{"formula": "PtCoO2", "sg": "R-3m", "case": "+4.5% biaxial strain in the (0001) plane", "xc": "GGA-PBEsol", "calculated band-gap energy [eV]": 0.00, "experiment": "unstrained PtCoO2 (delafossite 3R, R-3m): band gap = 0 eV (metallic, no gap)"}
{"formula": "InAlN2", "sg": "R3m", "xc": "PBE0@PBE", "calculated band-gap energy [eV]": 2.54, "experiment": "Al0.5In0.5N (alloy, wurtzite, P63mc): optical gap = 2.56 eV (film, sputtered on sapphire, degenerate n-type 10^20-10^21 cm-3, Burstein-Moss shifted)"}
{"formula": "zinc-blende CdSe", "sg": "F-43m", "case": "-0.8% biaxial strain in the (001) plane", "xc": "HSE06@PBE", "calculated band-gap energy [eV]": 1.36, "experiment": "unstrained CdSe (zincblende, F-43m): band gap = 1.7 eV (300 K)"}
{"formula": "In2AlP2As", "sg": "I-4m2", "case": "on the lattice of In2GaP2As", "xc": "HSE06 hybrid DFT", "calculated band-gap energy [eV]": 1.74}
{"formula": "rocksalt MgS", "sg": "Fm3̄m", "case": "-1% biaxial strain in the (001) plane", "xc": "GW (G0W0@PBE)", "calculated band-gap energy [eV]": 4.25}
{"formula": "ScAlN₂", "sg": "P4̄m2", "xc": "GGA-PBEsol", "calculated band-gap energy [eV]": 2.08}
{"formula": "CdAg", "sg": "Pm-3m", "case": "on the lattice of MgAg", "xc": "GGA-PBE", "calculated band-gap energy [eV]": 0.00, "experiment": "unstrained CdAg (Pm-3m): band gap = 0 eV (metallic, no gap)"}
{"formula": "marcasite-type RuAs₂", "sg": "Pnnm", "case": "at 2 GPa", "xc": "HSE06@PBE", "calculated band-gap energy [eV]": 0.93, "experiment": "RuAs2 (Pnnm) at ambient pressure: optical gap = 0.8 eV (300 K, direct, approximate)"}
{"formula": "Hf₂MoNbN₄", "sg": "I4̄m2", "xc": "GGA-PBE", "calculated band-gap energy [eV]": 0.00}
{"formula": "HfZrN₂", "sg": "R3m", "xc": "HSE06 hybrid DFT", "calculated band-gap energy [eV]": 0.00}
{"formula": "MgAgBi", "sg": "F4̄3m", "case": "on the lattice of MgAgSb", "xc": "DFT-LDA", "calculated band-gap energy [eV]": 0.00}
{"formula": "LuYO3", "sg": "P3m1", "xc": "HSE06@PBE", "calculated band-gap energy [eV]": 6.12}
{"formula": "beta-SrBr₂", "sg": "Fm3̄m", "xc": "GW (G0W0@PBEsol)", "calculated band-gap energy [eV]": 6.25}
{"formula": "rock-salt LiCl", "sg": "Fm-3m", "xc": "GGA-PBE", "calculated band-gap energy [eV]": 6.26, "experiment": "band gap = 9.4 eV"}
{"formula": "hexagonal delafossite ScCuO₂", "xc": "rev-vdW-DF2", "calculated band-gap energy [eV]": 2.22, "experiment": "ScCuO2 (phase not stated): optical gap = 3.3 eV"}
{"formula": "half-Heusler TiNiGe", "sg": "F-43m", "xc": "GGA-PBE", "calculated band-gap energy [eV]": 0.64}
{"formula": "rocksalt CaSe", "xc": "HSE06@PBE", "calculated band-gap energy [eV]": 3.07, "experiment": "band gap = 3.85 eV (NaCl structure, 2 K, indirect, X-Gamma)"}
{"formula": "ZnO", "case": "-2.25% biaxial strain in the (0001) plane", "xc": "HSE06@PBE", "calculated band-gap energy [eV]": 2.56, "experiment": "unstrained ZnO (P63mc): band gap = 3.2 eV (300 K)"}
{"formula": "alpha-Ta2C", "sg": "P-3m1", "case": "at 6 GPa", "xc": "r2SCAN meta-GGA", "calculated band-gap energy [eV]": 0.00, "experiment": "Ta2C (P-3m1) at ambient pressure: band gap = 0 eV (a metal, no gap)"}
{"formula": "BN", "sg": "F-43m", "case": "+0.5% biaxial strain in the (001) plane", "xc": "GW (G0W0@PBE)", "calculated band-gap energy [eV]": 5.93, "experiment": "unstrained BN (cubic, F-43m): band gap = 6.0 eV (uncertainty 0.5 eV, X-ray emission spectra)"}
{"formula": "CSi₇", "sg": "P4̄m2", "xc": "DFT-LDA", "calculated band-gap energy [eV]": 0.00}
{"formula": "B₃N₂As", "sg": "I4̄m2", "xc": "GGA-PBE", "calculated band-gap energy [eV]": 0.76}
{"formula": "CaMg2Sb2", "sg": "P-3m1", "case": "+1% biaxial strain in the (0001) plane, other dimensions held", "xc": "HSE06 hybrid DFT", "calculated band-gap energy [eV]": 1.25}
{"formula": "ZnTe", "xc": "HSEsol", "calculated band-gap energy [eV]": 2.11, "experiment": "band gap = 2.26 eV (298 K)"}